Simulation summary

MACE-MPA-0 (machine-learned potential) predicts that ZrHfTiGeO$_{8}$ (space group Pm) has a volume of 18.9 Å³/atom.

PET-OMAD-S+D3(BJ) (machine-learned potential) gives wurtzite SnC a volume of 15.6 Å³/atom.

r²SCAN gives HfZrCSi (space group Pmc2$_{1}$) a volume of 14.4 Å³/atom.

rev-vdW-DF2 gives GaSBr (space group Pmmn) a volume of 23.0 Å³/atom.

SevenNet-l3i5 (machine-learned potential) predicts that Ga$_{2}$AlPAs$_{2}$ (space group Cm) has a volume of 22.6 Å³/atom.

GGA-PBEsol gives TlGaSe2 (space group I4/mcm) a volume of 25.3 Å³/atom. As measured, it has a volume of 26.01 Å³/atom (diffraction).

GGA-PBE predicts that InGaScAlO6 (space group Cm) has a volume of 12.3 Å³/atom.

PET-OMat-S (machine-learned potential) gives TaW$_{2}$ (space group Fmmm) a volume of 16.8 Å³/atom.

GGA-PBE predicts that CoFe (space group R-3m) has a volume of 11.5 Å³/atom. As measured, CoFe (Pm-3m) has a volume of 11.66 Å³/atom (diffraction).

MACE-MPA-0 (machine-learned potential) predicts that In$_{3}$GaPSb$_{3}$ (space group Cm) has a volume of 32.0 Å³/atom.

PBE+D3(BJ) gives Sb$_{2}$SeTe$_{2}$ (space group R3m) a volume of 29.5 Å³/atom. Measurements on Sb2SeTe2 (R-3m) find a volume of 30.32 Å³/atom (302 K, diffraction).

rVV10 gives 2H-SnS$_{2}$ a volume of 23.6 Å³/atom.

GGA-PBE predicts that GeSi$_{2}$C$_{2}$Sn (space group I-4m2) has a volume of 15.8 Å³/atom.

GGA-PBE predicts that B1 ZnO has a volume of 10.2 Å³/atom. Experimentally, ZnO (P63mc) has a volume of 11.90 Å³/atom (298 K, diffraction).

GGA-PBEsol gives ZrVSi$_{4}$ (space group F222) a volume of 14.4 Å³/atom.

CHGNet 0.3.0 (machine-learned potential) gives TaNbO5 (space group Pmn21) a volume of 14.4 Å³/atom.

GGA-PBEsol predicts that BiSbSTe$_{2}$ (space group Cm) has a volume of 30.0 Å³/atom.

PET-MAD-S 1.6 (machine-learned potential) gives MgZnO2 (space group P-4m2) a volume of 11.8 Å³/atom.

PET-OMat-S (machine-learned potential) predicts that GaAlNAs (space group R3m) has a volume of 16.5 Å³/atom.

PET-OMAD-S (machine-learned potential) gives Ta2NbPC2 (space group Pm) a volume of 13.7 Å³/atom.

r²SCAN predicts that ordered In$_{0.5}$Ga$_{0.5}$As (space group Cm) has a volume of 25.6 Å³/atom.

GGA-PBEsol gives InN a volume of 15.4 Å³/atom. Measurements on InN (P63mc) find a volume of 15.39 Å³/atom (diffraction).

GGA-PBEsol predicts that bcc Fe has a volume of 10.8 Å³/atom. Experiment gives it a volume of 11.70 Å³/atom (8 K, diffraction).

MACE-MPA-0 (machine-learned potential) predicts that Sc2In (space group P63/mmc) has a volume of 23.3 Å³/atom.